First-principles data

According to GGA-PBEsol, a neutral Si vacancy defect (Vac_{Si}) in ordered Si0.5Ge0.5 (C2/c) (32-site supercell) has a density of states within about 0.4 eV of the Fermi energy of 0.201 states/eV per atom.
According to SevenNet-0 (machine-learned potential), a neutral O vacancy in Au2O (Pn-3m) (24-atom cell, Au-rich) has a formation enthalpy of 0.5 eV.
According to PET-OMat-S+D3(BJ) (machine-learned potential), ordered BiSbSe1.5Te1.5 (Pm) has a bulk modulus B_0 of 34 GPa.
According to GGA-PBE, W(110) (4.5 Å thin film) has a calculated band-gap energy of 0.0 eV. Experimentally, bulk W (Im-3m) has a band gap of 0 eV (a metal, no gap).
According to GGA-PBEsol, a thin (10-10)-oriented layer of NbTa2P3 (~10 Å thick ({11-20} of the parent hexagonal lattice)) has a workfunction of 4.2 eV.
At the MACE-MPA-0 (machine-learned potential) level, the (10-11) surface of Ni3S2 (R32) (12.2 Å film) shows a surface energy γ of 0.7 J/m2.
According to PET-MAD-S 1.6 (machine-learned potential), a neutral Li interstitial in Li (Fm-3m) (36-atom cell, from the pure elements) has a formation enthalpy of 0.8 eV.
At the EAM (force field) level, FeCo(11-20) (P-6m2) (7.3 Å thin film) shows a surface energy γ of 2.1 J/m2.
At the GGA-PBE level, ordered Zr0.5Ti0.5O2(100) (C2) (9.7 Å thin film) shows an electron affinity χ of 4.6 eV.
According to rev-vdW-DF2, PtHfGe2(100) (Pmn21) (7.7 Å thin film) has a calculated band-gap energy of 0.0 eV.
According to r²SCAN, the (110) surface of zinc-blende ScN (F-43m) (6.8 Å film) has an ionization energy of 3.7 eV.
At the rev-vdW-DF2 level, α-PbO2-type GeO2 (Pbcn) shows a V/N of 10 Å³ per atom. Experimentally, GeO2 (P42/mnm) has a volume of 9.20 Å³/atom (diffraction).
According to HSE03, C2Si(11-20) (P3m1) (5.9 Å thin film) has a calculated band-gap energy of 0.8 eV.
At the LDA level, a nanosheet of VZrSe2Te2 (Pm) (2L) (remark: doubtful) shows a workfunction of 5.1 eV.
According to PET-OMat-S (machine-learned potential), Cu3Ag2Cl4Br (R3m) has a V/N of 23 Å³ per atom.
According to r²SCAN, the (001) surface of rock-salt InN (Fm-3m) (9.3 Å film) has a ⟨d_NN⟩ of 2.315 Å, a slab thickness between the outermost nuclei of 6.973 Å and a shortest nearest-neighbor distance of 2.312 Å.
According to LAK, the (100) surface of LaAlO3 (I4/mcm) (10.8 Å film) has an ionization energy of 6.5 eV.
According to rev-vdW-DF2, CrFeBr6 (R3) (remark: not the ground state) has a net magnetic moment μ of 1.0 μB per atom.
At the GGA-PBE level, a neutral Na vacancy defect (Vac_{Na}) in TlNaO2 (R-3m) (supercell size: 28 atoms, reference: pure elements) shows a formation enthalpy of 3.8 eV.
According to GGA-PBEsol, a substitutional Se impurity at the Cl site (Se_{Cl}) in a sheet of VOCl (25% Se substitution) (remark: doubtful) has a workfunction of 5.3 eV.
According to r²SCAN, neutral In on the Sc site (In_{Sc}) (site 3 of 3) in InSc6N7 (C2/m) (supercell size: 28 atoms, reference: pure elements) (remark: doubtful: it includes the strain energy of another functional's geometry) has a formation enthalpy of 4.8 eV.
At the optB86b-vdW level, the (100) surface of W3Ge2Si4 (Fmm2) (4.6 Å film) shows a density of states within about 0.2 eV of the Fermi energy of 0.648 states/eV per atom.
According to PBE+D3(BJ), a substitutional Sb impurity at the S site (Sb_{S}) (next to 3 Nb) in SnNbS4 (P-3m1) (6.25% Sb substitution) has a lattice constant a of 3.515 Å, a lattice parameter c of 11.54 Å, a doped-site bond distance d_avg, averaged over the 3 nearest neighbours of 2.854 Å and a ΔV/V (per-atom volumes) of 1.239 %.
At the GGA-PBEsol level, L10 FeNi(110) (8.7 Å thin film) shows a ⟨d_NN⟩ of 2.440 Å, a slab thickness between the outermost nuclei of 6.960 Å and a shortest nearest-neighbor distance of 2.423 Å.
According to r²SCAN, Mg2Cd4Zn4TeS9 (Cm) (close pair) has a d_min(Te–Te) of 4.034 Å.
At the GGA-PBE level, ordered HfSi0.5Sn0.5(010) (P21/m) (3.9 Å thin film) (remark: doubtful: it includes the strain energy of another functional's geometry) shows a surface energy γ of 1.4 J/m2.
According to GGA-PBEsol, TiSi(010) (Cmmm) (10.3 Å thin film) has a ⟨d_NN⟩ of 2.617 Å, a slab thickness between the outermost nuclei of 8.345 Å and a shortest nearest-neighbor distance of 2.616 Å.
According to PBEsol0, marcasite-type RuP2 has a calculated largest E_g near the Fermi energy of 1.787 eV and a calculated ε(lowest unoccupied) − ε(highest occupied) of 1.787 eV. Experiment gives it an optical gap of 0.8 eV (single crystal, 298 K, contains 0.85 wt% Sn from flux, optical absorption edge).
According to SCAN, the (110) surface of RbKBrI (P4/mmm) (14.1 Å film) (remark: doubtful: it includes the strain energy of another functional's geometry) has a surface energy γ of 0.1 J/m2.
At the r²SCAN level, a neutral Ti vacancy defect (Vac_{Ti}) (site 2 of 2) in Ti3NbHf2C6 (C2/m) (24-site supercell) shows a density of states within about 0.4 eV of the Fermi energy of 0.300 states/eV per atom.
At the GGA-PBE level, a neutral Si vacancy (4-fold site) in gamma-Si3N4 (Fd-3m) (28-atom cell, N-rich) shows a formation enthalpy of 6.9 eV.
According to GGA-PBEsol, Ti2HgSn (Pmmm) has a lattice constant a of 2.988 Å, a b of 4.136 Å, a lattice parameter c of 5.887 Å, a density of 9.472 g cm⁻³, a ⟨d_NN⟩ of 2.934 Å and a shortest nearest-neighbor distance of 2.926 Å.